Simulation summary

| compound | symmetry | case | functional | cell volume per atom [A^3/atom] | lab value |
|---|---|---|---|---|---|
| orthorhombic Al4GeO4 | Cmc21, No. 36 | - | DFT (PBEsol) | 16 | - |
| cubic NaBaHgSb | F-43m, No. 216 | - | hybrid DFT (HSE06) | 33 | - |
| trigonal Sb2SSe2 | P-3m1, No. 164 | - | DFT-LDA | 26 | - |
| trigonal Zr2PdCu3Al2 | P3m1, No. 156 | - | r²SCAN+rVV10 | 16 | - |
| trigonal Hf3SSe2Te3 | P3m1, No. 156 | (0001) in-plane biaxial strain of +1.6% | rev-vdW-DF2 | 27 | - |
| R-niobium pentoxide | - | (010) in-plane biaxial strain of -2% | hybrid DFT (HSE06) | 13 | unstrained Nb2O5 (C2/m): volume 14.64 Å³/atom (diffraction) |
| hexagonal ZrCu2Sn | P63/mmc, No. 194 | - | DFT (PBEsol) | 16 | - |
| hexagonal RhRu6Pt | P-6m2, No. 187 | - | DFT (PBEsol) | 14 | - |